When tetragonal YHfPt2 [P4/mmm] is calculated with PET-OMAD-S (machine-learned potential), the shear modulus (VRH average) is 40.27 GPa, the Hill-averaged Young's modulus is 109.8 GPa, the elastic modulus C11 is 188.0 GPa, the elastic modulus C12 is 109.5 GPa, the elastic modulus C13 is 104.4 GPa and the elastic modulus C33 is 192.4 GPa.
As measured, HfO2 (P21/c) has a volume of 11.53 Å³/atom (diffraction). When orthorhombic HfO2 [Pbcn] is calculated with r²SCAN, the mean atomic volume is 12.1 A^3/atom.
When trigonal In3HfRh8 [P3m1] is calculated with LDA (remark: doubtful: it includes the strain energy of another functional's geometry), the formation energy is -0.22 eV/atom.
When α-AgGaO2 [R-3m] (+1.6% uniaxial strain along [0001]) is calculated with LAK, the direction-averaged hole mass mh (harmonic mean) is 0.904 m_e, the energy relative to the unstrained structure is 3.683 meV atom⁻¹ and the axial stress under uniaxial loading (tensile positive) is 6.019 GPa.